Computed values

Task: estimate the MACE-MPA-0 (machine-learned potential) result for Mn3 P1 (space group Cmcm, #63) (remark: not the ground state).
Answer: volume 11.5 Å³/atom
Experiment gives Mn3 P1 (I-4) a volume of 12.13 Å³/atom (diffraction).

Task: estimate the SevenNet-0 (machine-learned potential) result for Ba1 Cu2 Mg1 P2 (space group P$\bar{3}$m1, #164) (under biaxial strain of +3% in the (10$\bar{1}$0) plane).
Answer: volume 19.6 Å³/atom

Q: What does MS0 give for Mg1 Pt1 Zr1 (space group P$\bar{6}$2m, #189)?
A: The volume is 18.7 Å³/atom.

Task: estimate the PET-OMat-S (machine-learned potential) result for Ge3 Hf2 Si1 V6 (space group C2, #5).
Answer: volume 15.4 Å³/atom

Q: What does SevenNet-l3i5 (machine-learned potential) give for ScRhSnAl4 (space group P4/mmm) (-1% biaxial strain in the (100) plane)?
A: The volume is 18.0 Å³/atom.

Task: estimate the GFN1-xTB (tight binding) result for CsCl-type lead selenide (at 4 GPa).
Answer: volume 22.0 Å³/atom
Experiment gives PbSe (Fm-3m) at ambient pressure a volume of 28.71 Å³/atom (diffraction).

Task: estimate the PET-MAD-S 1.6+D3(BJ) (machine-learned potential) result for F2 Fr3 H1 (space group P$\bar{3}$m1, #164).
Answer: volume 30.0 Å³/atom

Task: estimate the GGA-PBEsol result for Au2Ag2Ga (space group P4/mbm) (-1% uniaxial strain along [110]).
Answer: volume 17.9 Å³/atom

Q: What does PET-OMat-S (machine-learned potential) give for Fe1 Nb6 Sb2 (space group P$\bar{6}$2m, #189)?
A: The volume is 18.5 Å³/atom.

Task: estimate the GGA-PBEsol result for ScPt6Zn (space group P4/mmm).
Answer: volume 15.0 Å³/atom

Q: What does PET-OMat-S (machine-learned potential) give for molybdenum antimonide (Mo$_{3}$Sb$_{7}$) (space group Im$\bar{3}$m, #229)?
A: The volume is 22.6 Å³/atom.

Task: estimate the MACE-MPA-0 (machine-learned potential) result for CdSe (space group P63/mmc).
Answer: volume 23.9 Å³/atom
Experimentally, CdSe (P63mc) has a volume of 28.05 Å³/atom (diffraction).